formula; space group; functional; volume [Å³/atom]; expt.
BaMgS2; Pmmn; DFT (LDA); 24.2; -
Cu3As; Pm-3m; B3LYP; 25.2; Cu3As (P-3c1): volume = 13.48 Å³/atom (diffraction)